Compound, Symmetry, Case, Theory, Remark, Result, measured
cubic CdF2, -, -, DFT-PBEsol, -, a-axis lattice constant 5.396 Å; volumetric mass density 6.358 g/cm^3; ⟨dNN⟩ 2.337 Å; shortest Cd–X distance (X in the first shell) 2.337 Å; maximum distance from Cd to its first-shell neighbors 2.337 Å, "a = 5.41 Å (CaF2 type), density 6.33 g/cm³ (298 K)"
NbC, P-6m2, -, DFT (LDA), -, elastic stiffness coefficient c13 150.6 GPa; elastic stiffness coefficient c33 746.9 GPa; elastic stiffness coefficient c44 47.78 GPa; ν (Hill average) 0.337; polycrystalline P-wave velocity 7.545 km/s; aggregate shear-wave velocity VS 3.742 km/s, NbC (Fm-3m): Poisson's ratio 0.227
δ-TiH2, -, under 6 GPa pressure, DFT-PBEsol, -, lowest zone-centre optic mode frequency (negative when imaginary) 1220 1/cm, -
NaInO2, R-3m, +0.5% uniaxial strain along [0001], PET-OMat-S (machine-learned potential), -, strain-induced change in total energy 0.129 meV/atom; applied uniaxial stress (σ > 0 for tension) 0.616 GPa, -
Ti3Sb, Pm-3n, -, DFT-PBE, -, volume per atom 17.7 Å³ per atom, volume 17.76 Å³/atom (diffraction)
As2 In3 N1, No. 119, -, DFT-PBEsol, without LO-TO splitting, highest Γ-point phonon frequency 381 1/cm, -
ScAlN2, P-4m2, +1.5% biaxial strain in the (100) plane, HSEsol, -, computed minimum direct band gap 4.177 eV, -
Al1 Cd1 Ga1 S4, No. 82, -, HSEsol, -, computed energy gap 3.53 eV, -
Al2 C1 N1 Nb4, No. 164, -, PET-MAD-S 1.6 (machine-learned potential), -, E_f -0.70 eV per atom, -
gamma-CuI, -, -, DFT-PBE, -, volume per atom 28.5 Å³ per atom, volume 29.08 Å³/atom (diffraction)
Al1 As2 B1, No. 160, -, DFT-PBEsol, -, computed minimum direct band gap 0.540 eV, -
CsCl-type RuGa, -, -, DFT-PBE, doubtful: it includes the strain energy of another functional's geometry, E_f -0.22 eV per atom, "formation enthalpy -70.8 kJ/mol (give or take 0.024, by direct synthesis calorimetry)"